First-principles data

hexagonal trisodium phosphide; r2SCAN meta-GGA; mean atomic volume 22.9 Å^3/atom [measured: volume 23.32 Å³/atom (165 K, diffraction)]
VNb<sub>2</sub>Ta<sub>2</sub>N<sub>5</sub> in C2/m, monoclinic, at 3 GPa; DFT (PBEsol); DOS within ~0.2 eV of E<sub>F</sub> 0.461 states/eV per atom